Simulation summary

Task: estimate the DFT (r2SCAN) result for W6ReMo in P2/m (2 + 2 superlattice).
Answer: formation energy 0.02 eV/atom

Q: What does r2SCAN+D3(BJ) give for ordered Hf₀.₅Zr₀.₅Cl₄ in P-1, No. 2 (2/2 SL)?
A: The formation energy is -2.15 eV/atom.

Q: What does MS2 give for ZrScRu₆C₂ in P4/mmm, No. 123 (1/1 SL) (remark: doubtful: it includes the strain energy of another functional's geometry)?
A: The formation energy is -0.29 eV/atom.

Q: What does PET-OMat-S (machine-learned potential) give for alpha-ThSi2-type SrSi₂?
A: The formation energy is -0.37 eV/atom.
Measurements on SrSi2 (I41/amd) find a formation enthalpy of -120.9 kJ/mol, or -0.4177 eV/atom (298 K, Knudsen effusion mass spectrometry and weight loss).

Task: estimate the DFT-PBEsol result for BaSrW2O6 in P4/mmm.
Answer: formation energy -2.48 eV/atom

Q: What does DFT-PBEsol give for ZrWSn₂Se₄S₄ in C2/m, No. 12 (1/1 SL) (remark: doubtful: it includes the strain energy of another functional's geometry)?
A: The formation energy is -0.61 eV/atom.

Q: What does PBE+D3(BJ) give for AgSn in R-3m?
A: The formation energy is 0.01 eV/atom.

Q: What does DFT-PBE give for SnSiGe2 in P-4m2?
A: The formation energy is 0.07 eV/atom.

Q: What does DFT-PBE give for Al₂NP in P3m1, No. 156?
A: The formation energy is -0.68 eV/atom.

Q: What does DFT-PBE give for LaYSc2O6 in P-6m2 (2 + 2 superlattice)?
A: The formation energy is -3.49 eV/atom.

Task: estimate the DFT-PBEsol result for Mn₂FeCoPt₂Ni₂ in P4mm, No. 99 (2/2 SL).
Answer: formation energy -0.04 eV/atom

Task: estimate the DFT-PBE result for Cu₃Ga in P6₃/mmc, No. 194.
Answer: formation energy -0.10 eV/atom

Task: estimate the DFT (r2SCAN) result for Be₂YNbSi₂ in P-3m1, No. 164.
Answer: formation energy -0.59 eV/atom

Q: What does DFT (r2SCAN) give for PtNiGe₂ in Pmn2₁, No. 31 (remark: doubtful: it includes the strain energy of another functional's geometry)?
A: The formation energy is -0.34 eV/atom.

Q: What does DFT-PBE give for InGaNAs in P3m1, No. 156?
A: The formation energy is -0.07 eV/atom.

Task: estimate the DFT (r2SCAN) result for NaAgIn₂Se₄ in I-4, No. 82 (1/1 SL).
Answer: formation energy -0.76 eV/atom

Q: What does PET-OMAD-S (machine-learned potential) give for Li₂Cu₂TiS₄ in I-42m, No. 121 (1/1 SL)?
A: The formation energy is -0.93 eV/atom.

Q: What does DFT (r2SCAN) give for WSiC₂ in P6₃mc, No. 186 (remark: doubtful: it includes the strain energy of another functional's geometry)?
A: The formation energy is 0.25 eV/atom.

Q: What does DFT-PBEsol give for Mg₂Cu₄SnSi in P-6m2, No. 187 (1/1 SL) (remark: doubtful: it includes the strain energy of another functional's geometry)?
A: The formation energy is -0.05 eV/atom.

Q: What does optB86b-vdW give for half-Heusler MnCoSb (remark: doubtful: it includes the strain energy of another functional's geometry)?
A: The formation energy is -0.06 eV/atom.

Task: estimate the PET-OMAD-S+D3(BJ) (machine-learned potential) result for an ultrathin sheet of GaSe.
Answer: formation energy -0.43 eV/atom

Task: estimate the DFT-PBE result for InAl₂PAs₂ in Imm2, No. 44.
Answer: formation energy -0.43 eV/atom

Q: What does PBE+D3(BJ) give for an ultrathin sheet of Bi₂SeTe₂?
A: The formation energy is -0.21 eV/atom.

Q: What does PET-OMat-S (machine-learned potential) give for TiVCN in P4/mmm, No. 123?
A: The formation energy is -1.01 eV/atom.